1. SnGeSi4 [P3m1]: DFT (LDA) V/N 21.9 Å³/atom
2. C₃HfTi₂ [P3m1, #156]: WC V/N 13.8 Å³/atom
3. Al₅As₂P₃ [Cm, #8], at 2 GPa: DFT (PBEsol) V/N 20.9 Å³/atom
4. Ca₂Pt₃Zn [R3̄m, #166]: optB86b-vdW V/N 18.4 Å³/atom
5. HfSi₆TaV [P2, #3]: WC V/N 14.3 Å³/atom
6. Ge₂SnV [Pmc2₁, #26]: HISS V/N 19.9 Å³/atom
7. cubic Laves phase Co₂Zr, uniaxially strained by +0.8% along [001]: SevenNet-0 (machine-learned potential) V/N 13.9 Å³/atom; vs measured: unstrained Co2Zr (Fd-3m): volume = 13.89 Å³/atom (diffraction)
8. MgO₄Ti₂ spinel [Fd3̄m, #227], uniaxially strained by -1% along [001]: hybrid DFT (HSE06) V/N 10.7 Å³/atom
9. BCr₂In [P6₃/mmc, #194]: PET-OMat-S (machine-learned potential) V/N 13.2 Å³/atom
10. AlNaS₂ [R3̄m, #166]: vdW-DF2 V/N 22.7 Å³/atom
11. cubic NZr, uniaxially strained by +1.2% along [001]: hybrid DFT (HSE06) V/N 12.0 Å³/atom; vs measured: unstrained NZr (Fm-3m): volume = 11.99 Å³/atom (diffraction)
12. EuGe2-type CaSi₂ [P3̄m1, #164]: DFT (r2SCAN) V/N 21.4 Å³/atom; vs measured: volume = 22.25 Å³/atom (diffraction)
13. CaO₆SrTi₂ [Imm2, #44]: DFT (LDA) V/N 11.2 Å³/atom
14. Ni₃Pb [Pm3̄m, #221]: HISS V/N 13.0 Å³/atom
15. CuSiAsO [R3m]: DFT (PBEsol) V/N 15.7 Å³/atom
16. HfTiPd [P4/nmm]: DFT (PBEsol) V/N 17.2 Å³/atom